First-principles data

TaNb3O8 [C2/m] by PBEsol → computed Eg 0.00 eV
MoP (molybdenum phosphide) [P-6m2], (11-20)-oriented surface, slab thickness = 4.9 Å by PBEsol → computed Eg 0.00 eV [lab value: bulk MoP (P-6m2): band gap 0 eV (a metal, no gap)]